formula	space group	method	volume [Å³ per atom]	observed
CrS<sub>2</sub>Tl	R3m	r2SCAN meta-GGA	20.7	volume 19.80 Å³/atom (diffraction)
AuBiGd<sub>2</sub>O<sub>6</sub>	P-1	r2SCAN meta-GGA	14.4	-
S<sub>11</sub>Y<sub>8</sub>	Cmcm	r2SCAN meta-GGA	22.9	-
AsCuO<sub>4</sub>	I-4	r2SCAN meta-GGA	12.7	-
Al<sub>2</sub>Ni<sub>6</sub>Tb<sub>3</sub>	Im-3m	r2SCAN meta-GGA	15.9	-
Cu<sub>2</sub>La<sub>2</sub>O<sub>11</sub>Ra<sub>2</sub>Ti<sub>2</sub>	P4/mmm	r²SCAN+U	13.3	-
Fr2Fe2Cl7	Cm	r²SCAN+U+rVV10	35.0	-
NaSr3FeO6	R-3c	r²SCAN+U	13.5	-
HfPu<sub>3</sub>Rb<sub>4</sub>Te<sub>8</sub>	R-3m	r²SCAN+rVV10	37.3	-
AgRuO4F	C2/m	r2SCAN meta-GGA	16.9	-
Br<sub>8</sub>Cu<sub>2</sub>SnTl	P-1	r²SCAN+rVV10	30.6	-
GeRh<sub>3</sub>Zn<sub>2</sub>	Cmmm	r2SCAN meta-GGA	13.4	-
Ga<sub>2</sub>Ge<sub>2</sub>La<sub>3</sub>	C2/m	r2SCAN meta-GGA	25.9	-
CoTa<sub>5</sub>	C2/m	r2SCAN meta-GGA	16.9	-
CrIr<sub>12</sub>Ti<sub>3</sub>	P4/mmm	r2SCAN meta-GGA	14.1	-
Ca<sub>5</sub>In<sub>4</sub>Sb<sub>5</sub>	P4nc	r²SCAN+rVV10	29.1	-